Relaxed structures from a DFT study of Au on As's site in As2Se3 (C2/m)

They can include metastable forms and reference structures, such as a clean host or a free molecule. Learned potentials proposed many of the starting structures, and made any amorphous part.

A periodic cell (As19AuSe30, charge +1, net moment 1 μB), relaxed in HSE06 with forces of up to 0.11 eV/Å left:
50
Lattice="-0.8078 0 9.4708 6.8407 -9.333 0.0162 6.8407 9.333 0.0162" pbc="T T T"
Se 5.098 1.852 0.072
Se 5.024 -1.754 0.237
Se 4.959 -5.44 0.402
Se 11.652 -0.061 0.396
Se 4.919 5.456 0.358
As 9.343 0.017 1.052
As 2.491 -1.745 1.342
As 2.467 1.848 1.327
As 9.512 -3.917 1.461
As 9.556 3.816 1.505
Se 7.007 0.1 2.673
Se 6.989 3.816 2.669
Se 7.208 -7.586 2.831
Se 7.149 7.51 2.841
Se 7.074 -3.811 2.998
Se 10.111 1.894 3.137
Se 3.362 -3.799 3.235
Se 10.266 -1.848 3.217
Se 4.689 0.202 3.203
Se 3.433 3.787 3.165
As 7.88 1.991 4.013
As 7.946 5.579 4.093
As 8.082 -5.703 4.165
As 8.275 -2.185 4.418
Au 1.483 -0.129 4.381
As 4.967 1.51 5.211
As 11.668 0.098 5.335
As 4.82 -5.618 5.432
As 4.875 -2.028 5.405
As 4.811 5.737 5.355
Se 2.665 1.663 5.792
Se 9.341 -3.671 6.148
Se 2.567 -1.946 6.074
Se 9.466 0.076 6.363
Se 9.424 3.686 6.369
Se 5.795 7.616 6.607
Se 5.841 -7.438 6.696
Se 5.765 -0.218 6.792
Se 5.737 -3.826 6.867
Se 5.66 4.108 6.939
As 10.077 -1.734 8.143
As 10.096 1.976 8.1
As 3.397 -0.011 8.158
As 3.563 3.73 8.186
As 3.303 -3.656 8.333
Se 7.814 -1.832 9.009
Se 7.855 1.92 9.035
Se 0.903 0.025 9.216
Se 7.807 5.84 9.349
Se 7.732 -5.733 9.417

A periodic cell (As19AuSe30, charge +1, net moment 1 μB), relaxed in DD-RSH-CAM:
50
Lattice="-0.8078 0 9.4708 6.8407 -9.333 0.0162 6.8407 9.333 0.0162" pbc="T T T"
Se 5.098 1.852 0.099
Se 5.003 -1.755 0.251
Se 4.93 5.472 0.344
Se 4.962 -5.455 0.403
Se 11.659 -0.06 0.369
As 9.346 0.017 1.047
As 2.479 -1.756 1.339
As 2.464 1.844 1.321
As 9.511 -3.901 1.454
As 9.55 3.802 1.505
Se 7.025 0.08 2.679
Se 6.986 3.806 2.696
Se 7.187 -7.553 2.819
Se 7.125 7.492 2.834
Se 7.093 -3.792 2.986
Se 10.131 1.884 3.142
Se 3.359 -3.785 3.233
Se 10.287 -1.839 3.246
Se 4.694 0.174 3.196
Se 3.433 3.779 3.162
As 7.897 1.981 4.038
As 7.945 5.585 4.116
As 8.085 -5.696 4.178
As 8.267 -2.157 4.423
Au 1.454 -0.119 4.383
As 4.976 1.545 5.211
As 11.659 0.088 5.328
As 4.806 5.721 5.33
As 4.816 -5.607 5.432
As 4.882 -2.005 5.4
Se 2.672 1.682 5.809
Se 2.575 -1.939 6.092
Se 9.336 -3.684 6.152
Se 9.45 0.079 6.347
Se 9.411 3.696 6.359
Se 5.78 7.598 6.607
Se 5.827 -7.438 6.703
Se 5.769 -0.19 6.796
Se 5.746 -3.826 6.874
Se 5.68 4.082 6.914
As 10.082 -1.766 8.123
As 10.107 1.963 8.099
As 3.401 -0.002 8.162
As 3.565 3.714 8.184
As 3.304 -3.663 8.318
Se 7.811 -1.851 9.017
Se 7.852 1.929 9.045
Se 0.895 0.03 9.204
Se 7.803 5.825 9.339
Se 7.748 -5.719 9.412
